DFT results

r2SCAN+D3(BJ) predicts that Nb4Te5S3 in Cm, #8 has a density of states within about 0.4 eV of the Fermi level of 0.532 states/eV per atom, a highest zone-centre vibration of the computed cell of 328.3 cm⁻¹ and an energy of mixing from NbTe2 and NbS2 in the P-3m1 structure of 7.131 meV/atom. WC gives Sc2ZrZnC in P4/mmm a density of states within about 0.4 eV of the Fermi level of 0.849 states/eV per atom. HSEsol predicts that V2MoW in Pmmm, #47 has a density of states within about 0.4 eV of the Fermi level of 0.728 states/eV per atom, a highest zone-centre vibration of the computed cell of 321.2 cm⁻¹ and an energy of mixing from VMo and VW in the Cmmm structure of 0.634 meV/atom. DFT-r2SCAN gives Zr2Co in I4/mcm a density of states within about 0.4 eV of the Fermi level of 1.023 states/eV per atom. AM05 predicts that AlB2-type TaB2 in P6/mmm has a density of states within about 0.4 eV of the Fermi level of 0.327 states/eV per atom, a Drude plasma energy (mean over directions) of 9.284 eV, a Drude plasma energy (in the basal plane) of 9.131 eV, a Drude plasma energy (along c) of 9.583 eV, a resistivity times mean free path, ρλ (mean over directions) of 5.649 10⁻¹⁶ Ω m² and a resistivity times mean free path, ρλ (in the basal plane) of 5.784 10⁻¹⁶ Ω m². DFT-PBEsol predicts that IrRhPt10 in I4/mmm, #139 (under biaxial strain of +1.5% in the (001) plane) has a density of states within about 0.4 eV of the Fermi level of 1.476 states/eV per atom, an energy relative to the unstrained cell of 6.577 meV/atom and a mean in-plane stress, positive in tension of 4.412 GPa. HSE12 predicts that YAgGa2Al in F222 has a density of states within about 0.4 eV of the Fermi level of 0.173 states/eV per atom. In the lab, MnGa4 (Im-3m) shows an ordered moment of 0.8 μB (cubic PtHg4 type, for Mn, 1.5 K, neutron powder diffraction). PBEsol+SOC gives MnGa4 in Im-3m, #229 a density of states within about 0.4 eV of the Fermi level of 0.410 states/eV per atom, a largest spin moment on one atom of 1.143 μB and a largest orbital moment on one atom, in size of 0.005 μB. DFT-PBEsol gives Nb4VCrMn6 in I4/mmm, #139 a density of states within about 0.4 eV of the Fermi level of 0.900 states/eV per atom, a shear modulus (Hill average) of 92.00 GPa, a Young's modulus (Hill average) of 245.6 GPa, a highest zone-centre vibration of the computed cell of 313.3 cm⁻¹, an energy of mixing from Nb2VMn3 and Nb2CrMn3 in the P4/mmm structure of -1.679 meV/atom and a Poisson's ratio (Hill average) of 0.335. DFT-PBEsol gives TiNb5W2Al4 in I4mm, #107 ([110], [001] shear strain component = +2.4%) a density of states within about 0.4 eV of the Fermi level of 0.750 states/eV per atom, an energy relative to the unstrained cell of 2.071 meV/atom and a shear stress of 1.698 GPa. MS-B86bl gives CoPt3Si8 in Pm-3m, #221 a density of states within about 0.4 eV of the Fermi level of 0.175 states/eV per atom. DFT-PBEsol gives In2Al4N3As3 in P3m1 a density of states within about 0.4 eV of the Fermi level of 0.081 states/eV per atom, a shear modulus (Hill average) of 36.26 GPa, a Young's modulus (Hill average) of 96.54 GPa, an elastic constant C11 of 139.5 GPa, an elastic constant C12 of 76.61 GPa and an elastic constant C13 of 60.95 GPa. DFT-PBEsol gives Nb6C2ON3 in Cm (-2.4% biaxial strain in the (001) plane) a density of states within about 0.4 eV of the Fermi level of 0.156 states/eV per atom, an energy relative to the unstrained cell of 24.07 meV/atom and a mean in-plane stress, positive in tension of -14.47 GPa. DFT-PBEsol predicts that ScCoIr2B2 in Cccm, #66 has a density of states within about 0.4 eV of the Fermi level of 0.456 states/eV per atom. DFT-HSE06 gives W4Ti2C3Si3 in P3m1, #156 a density of states within about 0.4 eV of the Fermi level of 0.366 states/eV per atom. r2SCAN+SOC predicts that Ti3Ta3C2N4 in P3m1 (on the lattice of Ti3V3C2N4) has a density of states within about 0.4 eV of the Fermi level of 0.313 states/eV per atom.